{"formula": "Cr2K3P3S12", "sg": "P21/c", "xc": "HSEsol", "remark": "it relaxed far from the starting structure", "atomic volume [Å³/atom]": 27, "experiment": "volume 26.15 Å³/atom (diffraction)"}
{"formula": "KH3Se2O6", "sg": "Pbcn", "xc": "B3LYP", "calculated bandgap energy [eV]": 6.7, "experiment": "optical gap 4.88 eV (single crystal, 293 K, optical absorption edge)"}
{"formula": "calcite-type BFeO3", "xc": "PBE0", "calculated lowest direct bandgap [eV]": 4.45}
{"formula": "B4Mn", "sg": "P21/c", "xc": "AM05", "a-axis length [Å]": 5.370, "lattice parameter b [Å]": 5.332, "cell parameter along the c axis [Å]": 5.407, "∠(a, c) [deg]": 114.52, "experiment": "a = 5.476, b = 5.367, c = 5.502 Å (monoclinic, Peierls-distorted, single crystal, 300 K, P21/c setting, single-crystal X-ray diffraction, on the paper's own axes)"}